NaSbTeO6 (space group P-31c); DFT (r2SCAN); net magnetic moment μ: 0.00 Bohr magnetons per atom
Ca2MgMoO6 (space group P21/c), (001) surface; DFT (PBEsol); surface energy γ: 1.18 J/m^2
UO₂(SeO₄) (uranyl selenate) (space group P-1, #2); r2SCAN+D4; net magnetic moment μ: 0.00 Bohr magnetons per atom
Zn₃MgO₄ (space group Pmn2₁, #31), lithium dopant on a zinc site; derived from HSE06, and from the study of a defect (r2SCAN, against HSE06's band edges, with one trapped carrier's self-interaction removed); energy distance of the dopant acceptor level from the valence or conduction band edge, whichever is closer: 0.76 eV
MoTe₂ (molybdenum ditelluride) (space group P6₃/mmc, #194); HSE06+D3; mean atomic volume: 23.6 Å³/atom [experiment: volume = 24.96 Å³/atom (diffraction)]
CrSi2-type tantalum digermanide, (0001) facet; DFT (r2SCAN); surface energy γ: 1.85 J/m^2
CuCd2MnS4 (space group I-42m), (111) surface; DFT (r2SCAN); surface energy γ: 0.55 J/m^2
Sc₂SeS (space group R3m, #160); DFT (r2SCAN); net magnetic moment μ: 0.00 Bohr magnetons per atom
ZrCaSb₂ (space group R-3m, #166); DFT (r2SCAN); net magnetic moment μ: 0.00 Bohr magnetons per atom
GaIn₃Zn₄As₄Te₄ (space group P1, #1), (010) facet; r2SCAN+rVV10; surface energy γ: 0.55 J/m^2
AlAuF₈ (space group P-1, #2), (001) facet; r2SCAN+rVV10; ionization potential (semilocal DFT): 10.09 eV; electron affinity at the semilocal level: 8.15 eV
Cu3Au2 (space group I4/mmm); optB86b-vdW; net magnetic moment μ: 0.00 Bohr magnetons per atom
GdY₂Sc₃O₁₂ (space group Cm, #8); PBE0; theoretical bandgap energy: 6.07 eV
LaBi2O4Cl (space group P4/mmm); DFT (r2SCAN); mean atomic volume: 17.9 Å³/atom
MgS (magnesium sulfide) (space group R3m, #160); DFT (r2SCAN); bulk elastic modulus: 60 GPa [experiment: MgS (Fm-3m): bulk modulus = 78.9 GPa (powder, high-pressure equation of state)]
Co8Ga7Ge5 (space group P1); DFT (r2SCAN); mean atomic volume: 13.4 Å³/atom